## Ca2VO4Cl (Pbcm)
r2SCAN results
density: 3.09 g/cm³
energy above competing phases: -15 meV/atom
cohesive energy: 5.77 eV/atom
measured: density = 3.07 g/cm³ (spodiosite type, orthorhombic, X-ray)

## orthorhombic KKrTeF7 (Cmcm, No. 63)
r2SCAN results
net moment: 0.00 μB/atom

## Sn2P2Se6 (Pc)
HSE06 results
computed least direct gap: 2.15 eV
measured: band gap = 2.0 eV (77 K)

## trigonal Ba2NbRhSe6 (P-3m1, No. 164)
r2SCAN results
density: 5.94 g/cm³
energy above competing phases: 39 meV/atom
cohesive energy: 4.51 eV/atom